Computed values

Li4Hf2TiS6 (P21/m, #11) by DFT (r2SCAN) => bulk elastic modulus 64 GPa
Ti2FeRh2Sn2 (P-4m2, #115) by DFT (r2SCAN) => bulk elastic modulus 156 GPa
MnFe3B2 (Amm2, #38) by DFT (r2SCAN) => bulk elastic modulus 220 GPa
BeB2C2 (Pmmn, #59) by DFT (r2SCAN) => bulk elastic modulus 202 GPa
FeRuPd2 (I4/mmm) by DFT (r2SCAN) => bulk elastic modulus 199 GPa
YFeZnGe2 (P3m1, #156) by DFT (r2SCAN) => bulk elastic modulus 82 GPa
beta-molybdenum monoboride (Cmcm, #63) by DFT (r2SCAN) => bulk elastic modulus 324 GPa [experiment: MoB (I41/amd): bulk modulus = 311 GPa (powder, angle-dispersive X-ray diffraction in a diamond anvil cell)]
bismuth orthophosphate (BiPO4) (Cmcm, #63) by DFT (r2SCAN) => bulk elastic modulus 63 GPa [experiment: BiPO4 (P21/c): bulk modulus = 117 GPa (high-pressure powder X-ray diffraction)]
Na4WO5 (P21/c, #14) by DFT (r2SCAN) => bulk elastic modulus 66 GPa
copper aluminium disulphide (CuAlS2) (Pmc21, #26) by DFT (r2SCAN) => bulk elastic modulus 88 GPa [experiment: CuAlS2 (chalcopyrite, I-42d): bulk modulus = 99 GPa]
ZnFeVO5 (C2/c, #15) by r2SCAN+U => bulk elastic modulus 131 GPa
YTh4CoPd14 (C2/m) by DFT (r2SCAN) => bulk elastic modulus 142 GPa
brannerite-type MnV2O6 (C2/m) by r2SCAN+U => bulk elastic modulus 79 GPa
CoNi3Si8 (Pm-3m, #221) by DFT (r2SCAN) => bulk elastic modulus 177 GPa
Hf2Mn3Co (P63/mmc, #194) by DFT (r2SCAN) => bulk elastic modulus 126 GPa
orthorhombic caesium perchlorate by DFT (r2SCAN) => bulk elastic modulus 15 GPa [experiment: bulk modulus = 15 GPa]
TaFe7C (Cmmm, #65) by DFT (r2SCAN) => bulk elastic modulus 172 GPa
Li2NbF6 (P-31m, #162) by DFT (r2SCAN) => bulk elastic modulus 65 GPa
BNO4 (Cc, #9) by r2SCAN+rVV10 => bulk elastic modulus 25 GPa
Li4Fe4GeAs3 (P4mm, #99) by DFT (r2SCAN) => bulk elastic modulus 53 GPa
Ba3TiN3 (P63/m) by DFT (r2SCAN) => bulk elastic modulus 30 GPa
FrRb2As (Fm-3m, #225) by DFT (r2SCAN) => bulk elastic modulus 15 GPa
TiTa3O6 (R-3) by r2SCAN+U+rVV10 => bulk elastic modulus 175 GPa
Heusler Fe2TiAl by DFT-PBEsol => bulk elastic modulus 202 GPa